Computed values

ordered Ga0.5Al0.5Sb (#115), lead-on-gallium substitution (Pb(Ga)), 1 of 8 replaced; PBE; calculated HOMO-LUMO gap: 0.000 eV
3C-gallium phosphide, (110) surface plane, 7.7-Å-thick slab; revPBE; calculated direct gap E_g,dir: 1.921 eV; vs lab value: bulk GaP (zincblende, F-43m): smallest direct gap = 2.8 eV (0 K)
tungsten disilicide (WSi2), (110) slab, ≈11-Å-thick layer; SCAN; N(E) within ~0.2 eV of E_F: 0.396 states/eV per atom
ordered Rb0.25K0.75Bi2 (#115); r2SCAN+D3(BJ) (remark: doubtful: it includes the strain energy of another functional's geometry); heat of formation: -0.35 eV/atom
TaVO5 (#10); PBEsol; mean atomic volume: 12.4 Å³/atom; vs lab value: TaVO5 (Pnma): volume = 16.19 Å³/atom (diffraction)
Be2Zn3SeSTe3 (#6); revPBE; directionally averaged hole effective mass (harmonic mean): 0.290 m_e
ordered AlP0.75Sb0.25 (#160); PBEsol; a: 3.978 Å; cell parameter along the c axis: 39.26 Å
HfTi5N6 (#12); PBEsol; shortest interatomic distance: 2.061 Å
Al6SbAs4P (Cm); BLYP; CBM effective mass: 0.18 m_e
TaNb3O8 (Cmmm); MACE-MPA-0 (machine-learned potential) (remark: without LO-TO splitting); maximum zone-center phonon frequency (no LO-TO splitting): 628 cm^-1
SnHfS3 (#62); PBEsol; a: 9.122 Å; cell parameter along the b axis: 3.667 Å; cell parameter along the c axis: 13.69 Å; mass per unit volume: 5.707 g/cm^3; mean nearest-neighbour (NN) spacing: 2.537 Å; shortest interatomic distance: 2.505 Å; vs lab value: a = 9.139, b = 3.694, c = 13.875 Å (diffraction, on the paper's own axes), density = 5.578 g/cm³ (orthorhombic, calculated from X-ray cell)
ordered Ta0.5Nb0.5C (#166), (010) surface plane, 4.7-Å-thick slab; PBE; work function Φ: 4.15 eV